Computed values

Formula	Space group	experimental value	Method	Result
orthorhombic Au₂ZnAl₆	Immm, no. 71	-	DFT (r2SCAN)	ε2^inter(0.5 eV) 57; ε2^inter(0.75 eV) 17; ε2^inter(1 eV) 8.3; ε2^inter(1.25 eV) 5.5; ε2^inter(1.5 eV) 5.0; ε2^inter(2 eV) 7.2
tetragonal LaNiAsO	P4/nmm, no. 129	band gap 0 eV (a metal, no gap)	hybrid DFT (HSE06)	calculated VBM–CBM gap 0.00 eV